DFT results

Calculations on the rubidium ruthenium oxide Rb₄RuO₄ in C2/m with MACE-MPA-0 (machine-learned potential) (remark: without LO-TO splitting) yield a highest phonon wavenumber at q = 0 (without LO–TO splitting) of 599 cm⁻¹.
With HISS+SOC, we obtain for TiIr₂In intermetallic in P4/mmm a calculated bandgap of 0.00 eV.
With DFT-r2SCAN, we obtain for the tungsten zirconium germanide WZrGe₂ in P6̄m2 a mean carrier speed at the Fermi energy of 3.931 10⁵ m/s, an isotropically averaged Drude plasma energy of 4.759 eV, a basal-plane Drude plasma energy ħω_p of 5.173 eV, a ħω_p,c of 3.798 eV, a direction-averaged ρλ of 12.88 10⁻¹⁶ Ω m² and a ρλ perpendicular to the c-axis of 10.75 10⁻¹⁶ Ω m².
With LAK, we obtain for ordered Cd₀.₂₅Zn₀.₇₅S in Amm2 (+1.6% biaxial strain in the (001) plane, other dimensions held) a calculated bandgap of 2.52 eV. In the lab, Cd0.25Zn0.75S (alloy, P63mc) shows a band gap of 3.2 eV (film, optical absorption).
Calculations on ordered Al₀.₈Ga₀.₂As in Imm2 with DFT-PBEsol yield a longitudinal sound velocity vl (polycrystalline) of 5.582 km/s, a shear sound speed (polycrystalline) of 3.162 km/s and a θD^el of 369.1 K.
With DFT-r2SCAN, we obtain for ordered Cd₀.₈Hg₀.₂Te in Imm2 (remark: without LO-TO splitting) a highest phonon wavenumber at q = 0 (without LO–TO splitting) of 152 cm⁻¹.
Calculations on Ti₃AuRh₂ intermetallic in P4/mmm with DFT-PBEsol yield a formation enthalpy of -0.63 eV atom⁻¹.
With r2SCAN+D3(BJ), we obtain for TeO3 in R-3c (+0.8% uniaxial strain along [0001]) an energy relative to the unstrained structure of 0.495 meV/atom and a uniaxial stress σ (positive in tension) of 1.823 GPa.
With DFT-r2SCAN, we obtain for Y2AgGe in Amm2 an atomic volume of 24.2 Å3/atom.
With DFT (LDA), we obtain for SrIrNi intermetallic in Imma (remark: doubtful: it includes the strain energy of another functional's geometry) a formation enthalpy of -0.19 eV atom⁻¹.
Calculations on Al₂MgGeN₄ in I4̄2m with DFT-PBEsol (remark: without LO-TO splitting) yield a highest phonon wavenumber at q = 0 (without LO–TO splitting) of 715 cm⁻¹.
Calculations on ordered Ba₀.₅Sr₀.₅Si₂ in F4̄3m with MS-PBEl yield a direction-averaged hole mass mh (harmonic mean) of 0.278 mₑ.